Simulation summary

compound  symmetry  system  functional  remark  result  lab value
ReO3-type scandium(III) fluoride  -  -  r2SCAN+D3  -  ΔEf -4.3 eV atom⁻¹  formation enthalpy -389.4 kcal/mol (298 K)
rock-salt hafnium(IV) carbide  -  -  optB86b-vdW  -  volume per atom 12 Å³ per atom  -
face-centered cubic iridium  -  -  revTPSS  -  longitudinal sound speed cl 5.65 km s⁻¹; transverse sound velocity vt 3.31 km s⁻¹; Debye temperature TD 452 K  longitudinal speed of sound 5.32 km/s (polycrystal), transverse speed of sound 3050 m/s (fcc), Debye temperature 420 K (calorimetric, limit T to 0 K)
MAX-phase V2GeC  -  -  BLYP  -  K0 157 GPa  bulk modulus 165 GPa (MAX phase)
cubic aluminium antimonide (AlSb)  No. 216  structure relaxed with r2SCAN+rVV10  r2SCAN+rVV10 with independent particles and HSE06's gap, at 589 nm  -  optical refractive index 3.69; double refraction 0.000  refractive index 3.4 (zincblende, at 785 nm)
vysotskite (PdS)  P42/m  -  revPBE  -  ΔEf -0.3 eV atom⁻¹  formation enthalpy -18 kcal/mol, or -0.39 eV/atom (298 K)
cubic titanium(IV) carbide  -  -  LAK  -  K0 261 GPa  bulk modulus 242 GPa (rock-salt)
triclinic InTlP2Se6  No. 2  structure relaxed with r2SCAN+rVV10  HISS  -  theoretical energy gap 2.4 eV  -
pyrite-type ruthenium diselenide  -  -  PBE  -  volume per atom 18 Å³ per atom  volume 17.42 Å³/atom (diffraction)
Sr3Cr2O8  R-3m  -  B3LYP  -  theoretical energy gap 2.5 eV  -
half-Heusler CoZrSb  -  -  vdW-DF2  -  elastic constant C33 211 GPa; elastic constant C44 54.5 GPa; elastic constant C66 54.5 GPa  -
Na2ZnSn2S6  Fdd2  on the r2SCAN+rVV10 structure  LC-ωPBE  -  theoretical minimum direct band gap 7.81 eV  band gap 2.71 eV (orthorhombic)
PbCl2-type thorium disulphide  -  -  B3LYP  -  theoretical minimum direct band gap 2.61 eV  -
monoclinic Ni3Ta  -  -  PBE0  -  unit-cell edge length a 4.501 Å; lattice parameter b 5.049 Å; length of lattice vector c 8.565 Å; unit cell parameter beta 101.07 deg  a = 4.532, b = 5.125, c = 8.632 Å (quoted cell, on the paper's own axes)
cubic silicon diphosphate  No. 205  -  PBE  without LO-TO splitting  ω_max(Γ) 1305 cm^-1  highest zone-centre phonon 1234 cm⁻¹ (cubic, polycrystal, Ag mode, Raman spectroscopy)
periclase (magnesium monoxide)  -  -  LAK  -  longitudinal sound speed cl 9.92 km s⁻¹; transverse sound velocity vt 6.17 km s⁻¹; Debye temperature TD 961 K  longitudinal speed of sound 9.692 km/s (periclase, 298 K, isotropic average from single crystal, ultrasonic interferometry), transverse speed of sound 6.05 km/s (periclase, 298 K, isotropic aggregate (VRH)), Debye temperature 946 K (periclase, single crystal)
monoclinic Pb7O7BBr3  No. 15  -  HSEsol  -  theoretical minimum direct band gap 2.73 eV  -
orthorhombic lithium metagermanate (Li2GeO3)  No. 36  -  HSE06+D3  -  orientation-averaged shear modulus G 46.6 GPa; E_iso 118 GPa; isotropic Poisson's ratio 0.262; elastic constant C11 144 GPa; elastic constant C12 53.4 GPa; elastic constant C13 54.8 GPa  -
alpha-sodium vanadium trioxide  No. 15  -  HSEsol  -  theoretical energy gap 5.0 eV  band gap 3.1 eV (powder, 295 K, diffuse reflectance)
Co3S4  Fd-3m  -  LAK  in its own antiferromagnetic order  net magnetic moment μ 0.0 μ_B/atom  -
2H-molybdenum(IV) selenide  -  -  r2SCAN0  -  theoretical minimum direct band gap 2.59 eV  smallest direct gap 1.42 eV (bulk)
orthorhombic molybdenum(III) bromide (MoBr3)  No. 59  -  r2SCAN+D3  -  theoretical energy gap 1.9 eV  -
fluorite-type lanthanum dihydride  No. 225  -  revPBE  -  volume per atom 15 Å³ per atom  volume 15.09 Å³/atom (diffraction)
Tl3VS4  I-43m  -  r²SCAN  -  unit-cell edge length a 7.597 Å  a = 7.497 Å (cubic)